Simulation summary

## NiPtRu2 (space group Cmmm)
DFT (r2SCAN) results
lattice constant a: 5.253 Å
b-axis lattice constant: 7.652 Å
c lattice constant: 2.655 Å
ρ_calc: 14.19 g/cm^3
average nearest-neighbour interatomic distance: 2.627 Å
minimum distance from Pt to its nearest neighbors: 2.627 Å

## SnCoCl5F (space group P1), pressurized to 0.5 GPa
hybrid DFT (HSE06) results
lattice constant a: 6.007 Å
b-axis lattice constant: 6.046 Å
c lattice constant: 6.382 Å
ρ_calc: 3.574 g/cm^3
average nearest-neighbour interatomic distance: 2.295 Å
minimum distance from Co to its nearest neighbors: 2.095 Å

## Sr3Na3AsSb2 (space group P-62m), in the Na3Ba3AsSb2 lattice
hybrid DFT (HSE06) results
remark: without LO-TO splitting
highest-frequency Γ mode without LO–TO splitting: 176 cm^-1

## Pt2AgAu5 (space group I4/mmm), -3% uniaxial strain along [110]
EAM (force field) results
remark: without LO-TO splitting
highest-frequency Γ mode without LO–TO splitting: 168 cm^-1

## Mg2Hg2Se3Te (space group P-4m2), (100) in-plane biaxial strain of +0.8%
hybrid DFT (HSE06) results
atomic volume: 29.5 Å³ per atom

## D03 trimanganese silicide, ε_[001] = -3.6%, uniaxial
AM05+SOC results
near-Fermi-level density of states (DOS, window half-width ≈ 0.2 eV): 1.105 states/eV per atom
largest local magnetic moment (spin contribution): 2.100 Bohr magnetons
largest magnitude of the atomic orbital moment μ_L: 0.012 Bohr magnetons
experiment: unstrained Mn3Si (Fm-3m): ordered moment = 0.19 μB (single crystal, for Mn, single-crystal neutron diffraction)

## PbHgCu2Se2Te2 (space group Fmm2)
DFT (PBEsol) results
wavenumber of the lowest-lying optical phonon at the Brillouin zone centre (negative if imaginary): 36.85 cm^-1

## PtPdMg2Sr2Si4 (space group C222)
DFT (r2SCAN) results
wavenumber of the lowest-lying optical phonon at the Brillouin zone centre (negative if imaginary): 78.68 cm^-1

## Li2ScTlS2Se2 (space group P1), -1.5% uniaxial strain along [010]
DFT (PBEsol) results
atomic volume: 24.4 Å³ per atom

## alpha-antimony telluride, [1-100]–[11-20] shear strain: +3.6%
r²SCAN+D3(BJ) results
average nearest-neighbour interatomic distance: 3.013 Å
minimum distance from Sb to its nearest neighbors: 2.978 Å
first-shell Sb bond distance (max.): 3.170 Å

## SnInNb6 (space group Pm-3), ε_[001] = +1%, uniaxial
PET-MAD-S 1.6 (machine-learned potential) results
ΔE vs. the undeformed cell: 0.930 meV per atom
uniaxial stress (tension positive): 1.584 GPa

## Sb4GaP4As (space group Imm2)
DFT-LDA results
calculated band gap: 0.00 eV

## rhombohedral tin telluride
PET-MAD-S 1.6 (machine-learned potential) results
atomic volume: 32.7 Å³ per atom
experiment: SnTe (Fm-3m): volume = 31.11 Å³/atom (diffraction)

## RhMnTiGe (space group F-43m)
PET-OMat-S (machine-learned potential) results
atomic volume: 13.4 Å³ per atom

## Ba2SrV2O8 (space group R-3m)
HSE06+BSE results
lowest direct exciton binding energy: 1.990 eV
lowest bright exciton energy: 3.766 eV
refractive index at 589 nm including excitonic effects: 1.985

## Zn4AuCuLa2Ge2 (space group Amm2)
hybrid DFT (HSE06) results
atomic volume: 19.8 Å³ per atom